DFT results

- KLiAu2S2 (Amm2), -0.8% biaxial strain in the (001) plane: DFT (PBE) lattice constant b 5.824 Å, lattice constant c 8.515 Å, density 5.291 g/cm³, mean distance to the nearest neighbour 2.512 Å, shortest distance from K to its first shell of neighbours 3.033 Å, longest distance from K to its first shell of neighbours 3.745 Å
- hafnium monosilicide (Cmmm, #65): DFT (PBEsol) (remark: doubtful) lattice constant b 4.621 Å
- GeMoAs₂F₄ (Amm2, #38): PBE+D3(BJ) (remark: doubtful) lattice constant b 8.761 Å, lattice constant c 6.308 Å
- PbSiCSn (Cm, #8), at 0.5 GPa: DFT (PBEsol) lattice constant b 3.215 Å, mean distance to the nearest neighbour 2.260 Å, shortest distance from C to its first shell of neighbours 1.861 Å, longest distance from C to its first shell of neighbours 1.892 Å
- CuAsF4 (Cmmm), at 8 GPa: DFT (PBEsol) lattice constant b 6.513 Å, lattice constant c 3.385 Å, density 4.855 g/cm³, mean distance to the nearest neighbour 2.004 Å, mean distance from the As site to its 6 nearest neighbours 2.080 Å
- AuCuSn₈ (C222, #21), -2% uniaxial strain along [100]: DFT (PBEsol) (remark: doubtful: the k-mesh, or the interpolation on it, may be too coarse) lattice constant b 11.82 Å, lattice constant c 6.434 Å, density 8.375 g/cm³, mean distance to the nearest neighbour 2.771 Å, shortest distance from Au to its first shell of neighbours 2.859 Å, longest distance from Au to its first shell of neighbours 2.873 Å
- orthorhombic sodium hydroxide: DFT (PBE) (remark: doubtful) lattice constant b 11.47 Å [experimental value: b = 11.378 Å (294 K, X-ray diffraction, on the paper's own axes)]
- Ge₂STe (Cm, #8), +2% biaxial strain in the (001) plane: r2SCAN meta-GGA lattice constant b 4.082 Å, lattice constant c 13.11 Å, density 4.996 g/cm³, mean distance to the nearest neighbour 2.572 Å, shortest distance from Te to its first shell of neighbours 2.777 Å, longest distance from Te to its first shell of neighbours 3.404 Å
- SnZnS₂ (Pm, #6): rev-vdW-DF2 lattice constant b 3.903 Å, lattice constant c 5.993 Å, density 4.157 g/cm³, mean distance to the nearest neighbour 2.382 Å, β of the conventional cell 102.5 °, shortest distance from S to its first shell of neighbours 2.287 Å
- orthorhombic sodium fluoborate, +2% biaxial strain in the (001) plane: DFT (PBE) (remark: doubtful) lattice constant b 6.440 Å [experimental value: NaBF4 (Cmcm): a = 6.842, b = 6.272, c = 6.795 Å (293 K, synchrotron powder XRD, on the paper's own axes)]
- B₆N₅P (Cm, #8), -1.5% biaxial strain in the (001) plane: rev-vdW-DF2 lattice constant b 2.537 Å
- Hg₃Se₂Te (Imm2, #44): DFT (PBE) (remark: doubtful) lattice constant b 13.58 Å
- Cd3CTe (Pmmm), at 2 GPa: DFT (PBE) (remark: doubtful) lattice constant b 4.340 Å, shortest distance from C to its first shell of neighbours 2.170 Å, longest distance from C to its first shell of neighbours 2.170 Å
- molybdic oxide, 2D sheet: r2SCAN meta-GGA (remark: doubtful) lattice constant b 3.891 Å, mean distance to the nearest neighbour 1.758 Å
- Al2B2N3As (Pmm2): rev-vdW-DF2 (remark: doubtful) lattice constant b 6.057 Å
- TaGaF₅ (Immm, #71): PBE+D3(BJ) (remark: doubtful) lattice constant b 7.967 Å, lattice constant c 9.507 Å
- CuSbF₄ (Cmmm, #65), at 8 GPa: DFT (PBEsol) lattice constant b 6.686 Å, lattice constant c 3.706 Å, density 5.412 g/cm³, mean distance to the nearest neighbour 2.029 Å
- In₂GeSiO₇ (Cm, #8): DFT (PBEsol) lattice constant b 8.803 Å, lattice constant c 4.870 Å, density 5.364 g/cm³, mean distance to the nearest neighbour 1.773 Å, β of the conventional cell 101.5 °
- copper metasilicate (Pmn2₁, #31): PBE+D3(BJ) (remark: doubtful) lattice constant b 4.477 Å
- FeNiO₂ (C2/m, #12), +2% biaxial strain in the (100) plane: DFT (PBE) (remark: doubtful) lattice constant b 2.963 Å, lattice constant c 5.259 Å, mean distance to the nearest neighbour 2.104 Å, shortest distance from O to its first shell of neighbours 2.098 Å
- HfSi2O6 (C222): DFT (PBEsol) (remark: doubtful) lattice constant b 9.831 Å, mean distance from the Hf site to its 4 nearest neighbours 1.928 Å
- YCoCu (Imma): DFT (PBE) lattice constant b 5.113 Å, lattice constant c 7.403 Å, density 7.261 g/cm³, mean distance to the nearest neighbour 2.702 Å